Simulation summary

* AsCPa (P4/nmm): r2SCAN calculated electronic band gap 0.0 eV
* Gd15O20Se4Y (Pm): r2SCAN largest local moment 6.85 μ_B, μ_0M 0.00 T, energetic preference for ferromagnetism over the lowest-lying alternative ordering -5 meV per magnetic atom
* LaPt3Be2 intermetallic (P6/mmm): r2SCAN magnetic moment 0.0 Bohr magnetons per atom
* barium titanium fluoride BaTiF6 (R-3m): r²SCAN+rVV10 shear modulus μ 30 GPa, elastic modulus (E) 77 GPa
* sodium platinum carbide Na2PtC2 (P-3m1): r²SCAN+rVV10 E_f -0.1 eV per atom
* antifluorite Rb2Te (Fm-3m): r2SCAN crystal density 3.17 g/cm^3, energy above the lowest-energy combination of other phases -168 meV atom⁻¹, E_coh 2.46 eV per atom; vs experiment: Rb2Te (phase not stated): density = 3.62 g/cm³ (pycnometric)
* K4TiMn2As4 (I-42m): r²SCANh cell volume per atom 28 Å³/atom
* eta-Mo3Fe3N (Fd-3m): r2SCAN cell volume per atom 12 Å³/atom
* Bi4O5Se (Cmme): r²SCAN+rVV10 E_f -1.2 eV per atom
* barium silver sulfide BaAg2S2 (P-3m1): HSEsol cell volume per atom 23 Å³/atom; vs experiment: volume = 23.97 Å³/atom (diffraction)
* potassium tungsten selenide KW3Se3 (P63/m): r²SCAN+rVV10 calculated electronic band gap 0.0 eV
* β-MnO2 (P42/mnm): PBEsol+U optical dielectric constant 11.51, min ω_opt(Γ) 98 cm^-1, maximum phonon frequency ω_max at Γ (with NAC) 774 cm^-1
* barium cobalt nitride BaCoN (P63/mmc): r2SCAN E_f -0.5 eV per atom
* sodium tin fluoride Na2SnF6 (P42/mnm): r2SCAN cell volume per atom 14 Å³/atom
* Mn3B10 (P-1): r2SCAN crystal density 4.74 g/cm^3, energy above the lowest-energy combination of other phases 119 meV atom⁻¹, E_coh 5.65 eV per atom, electronic DOS g(E_F) 0.18 per eV per atom
* Sc2VIr5B2 (P4/mbm): r2SCAN crystal density 13.87 g/cm^3, energy above the lowest-energy combination of other phases 20 meV atom⁻¹, E_coh 6.93 eV per atom, electronic DOS g(E_F) 0.24 per eV per atom
* CuGeInSe4 (I-4): r²SCAN+rVV10 bulk modulus B 40 GPa
* ordered W0.6Mo0.4Cl3 (R-3): r²SCAN+U+rVV10 calculated electronic band gap 3.3 eV
* uranium manganese silicide UMnSi3 (I4mm): r2SCAN cell volume per atom 16 Å³/atom
* rhodium niobium oxide RhNbO4 (I41md), start: r²SCAN: G0W0 from r²SCAN G0W0-corrected r2SCAN minimum direct band gap 1.98 eV, minimum direct gap minus fundamental gap from G0W0 on top of r2SCAN 0.01 eV
* BaPd3Al2 intermetallic (P6/mmm): r2SCAN magnetic moment 0.0 Bohr magnetons per atom
* cesium nickel oxide Cs2NiO3 (Cmcm): r²SCAN+rVV10 cell volume per atom 22 Å³/atom
* hafnium nickel germanide HfNiGe (Pnma): PBE crystal density 11.08 g/cm^3, energy above the lowest-energy combination of other phases -64 meV atom⁻¹, E_coh 5.70 eV per atom, electronic DOS g(E_F) 0.15 per eV per atom
* Ni6As (P63/m): PBE bulk modulus B 186 GPa
* barium chromium ruthenium oxide Ba2CrRuO6 (Fm-3m), gap: own, wavelength: 589, thickness: 500: r²SCAN+U with independent particles and r²SCAN+U's gap, where absorption reaches 1 per μm (remark: by direct transitions alone, 0.40 eV above the indirect gap) photon energy at which the absorption coefficient reaches 1 μm⁻¹ 1.54 eV
* AlEu2O6Si (C2): r2SCAN largest local moment 6.46 μ_B, μ_0M 0.00 T, magnitude of the spin polarization at the Fermi level 0.0 %
* cesium molybdenum chloride Cs3Mo2Cl9 (R3m): r²SCAN+U cell volume per atom 31 Å³/atom; vs experiment: Cs3Mo2Cl9 (P63/mmc): volume = 29.07 Å³/atom (diffraction)
* sodium molybdenum rhodium arsenide Na3MoRh2As3 (Cmme): the learned potential PET-MAD, at its own relaxed structure and not DFT's volume V from ML-potential-only geometry optimization 19.58 Å³/atom, ML-potential formation energy at its own relaxed geometry -0.530 eV per atom, ML-potential energy above competing phases at the potential's own optimised structure 14 meV atom⁻¹
* cesium gold indium bromide Cs2AuInBr6 (I4/mmm): r²SCAN+rVV10 cell volume per atom 34 Å³/atom
* manganese rhenium oxide Mn3ReO6 (P21/c): r²SCAN+U cell volume per atom 11 Å³/atom
* lithium vanadium oxide LiV2O4 (Fd-3m): r²SCAN+U calculated electronic band gap 0.1 eV
* manganese platinum oxide Mn2PtO6 (P42/mnm): r²SCAN+U magnetic moment 0.0 Bohr magnetons per atom